Calculated properties

Task: estimate the DFT (r2SCAN) result for BaHf(BO3)2 (R-3).
Answer: volume 13.0 Å³/atom
As measured, BaHf(BO3)2 (R3c) has a volume of 13.00 Å³/atom (295 K, diffraction).

Q: What does DFT (r2SCAN) give for RuCo2Zr3Sb3 (P3m1)?
A: The volume is 19.4 Å³/atom.